Calculated properties

At the DFT-r2SCAN level, W3Pt (Pm-3n, No. 223) shows a volume of 15.7 Å³ per atom.
According to DFT-r2SCAN, BaPH (R3m, No. 160) has a volume of 24.9 Å³ per atom.
According to r2SCAN+rVV10, K2PdP2 (Cmcm, No. 63) has a volume of 26.5 Å³ per atom. When it is measured, the volume is 26.05 Å³/atom (diffraction).
According to r2SCANh, HgSnP2Se6 (P-1, No. 2) has a volume of 27.7 Å³ per atom.
According to DFT-r2SCAN, ordered Na0.5Li0.5CaCl3 (R3, No. 146) has a volume of 24.8 Å³ per atom.
According to DFT-r2SCAN, ReAl2 (I4/mmm, No. 139) has a volume of 14.4 Å³ per atom.
At the DFT-r2SCAN level, BaH2 (P63/mmc) shows a volume of 17.1 Å³ per atom. In the lab, BaH2 (Pnma) shows a volume of 18.54 Å³/atom (diffraction).
According to DFT-r2SCAN, Ta3GaB4 (Pmmn, No. 59) has a volume of 10.9 Å³ per atom.
At the DFT-r2SCAN level, CsNbS2 (R3m) shows a volume of 22.6 Å³ per atom.
At the r2SCAN+rVV10 level, TaS3 (tantalum trisulphide) (P-1, No. 2) shows a volume of 19.0 Å³ per atom. Experimentally, TaS3 (P21/m) has a volume of 18.56 Å³/atom (diffraction).
According to DFT-r2SCAN, NaSr2SbO (P4/mmm, No. 123) has a volume of 24.6 Å³ per atom.
At the vdW-DF3-opt2 level, ScOBr (scandium oxide bromide) (Pmmn, No. 59) shows a volume of 20.1 Å³ per atom. In experiments on it, the volume is 20.36 Å³/atom (293 K, diffraction).
According to DFT-r2SCAN, cotunnite-type barium dichloride has a volume of 29.6 Å³ per atom. As measured, it has a volume of 29.24 Å³/atom (diffraction).
At the r2SCAN+rVV10 level, SbF3 (Swarts reagent) (C2/m, No. 12) shows a volume of 16.2 Å³ per atom. When SbF3 (Ama2) is measured, the volume is 16.76 Å³/atom (diffraction).
At the DFT-r2SCAN level, Sr2AlVO6 (Fm-3m, No. 225) shows a volume of 10.9 Å³ per atom.
According to vdW-DF3-opt2, SrSnS2 (Pm) has a volume of 26.2 Å³ per atom.